Q: What does PBEsol give for NiRu₃Rh₂ in P6̄2m, no. 189?
A: The formation energy is 0.08 eV/atom.

Task: estimate the r2SCAN result for C15 ScIr₂ in Fd3̄m, no. 227.
Answer: magnetic moment per atom 0.00 Bohr magnetons per atom

Task: estimate the r2SCANh result for Li₂SO₄ in I4̄2m, no. 121.
Answer: atomic volume 10.5 Å^3/atom
In the lab, Li2SO4 (P21/c) shows a volume of 11.70 Å³/atom (diffraction).

Q: What does optB86b-vdW give for Li₂AgI₃ in P3̄m1, no. 164?
A: The density is 5.13 g/cm³ and the decomposition energy ΔE_d (compound minus competing phases) is 14 meV per atom.